Simulation summary

(110)-oriented tetragonal AlCo4Ti5 surface (P4/mmm), d_slab = 8.1 Å | r2SCAN (remark: doubtful) | near-Fermi-level density of states (DOS, window half-width ≈ 0.2 eV) 0.634 states/eV per atom | spin polarization near the Fermi level 33.54 % | max. atomic spin moment ms 1.492 μ_B
tetragonal NiMgSi3 (I4mm), neutral silicon monovacancy (5-fold site), 25-atom cell, μi = μi(pure element) | revTPSS (remark: doubtful: it includes the strain energy of another functional's geometry) | defect formation energy 1.55 eV
hexagonal BeNaSb (P6_3/mmc) | PBEsol | volume per atom 22.7 Å^3/atom; vs lab value: volume 23.10 Å³/atom (diffraction)
Ti3Nb2Al2 (R-3m), (0001) surface, 13.3 Å film | rev-vdW-DF2 | near-Fermi-level density of states (DOS, window half-width ≈ 0.2 eV) 1.201 states/eV per atom